crystal; symmetry; measured; functional; average volume per atom [Å3/atom]
In2Mg2Te2Se3; C2; -; HSE06+D3; 29.1
trigonal LiKSO4; -; LiKSO4 (P63): volume 14.12 Å³/atom (diffraction); r2SCAN; 14.1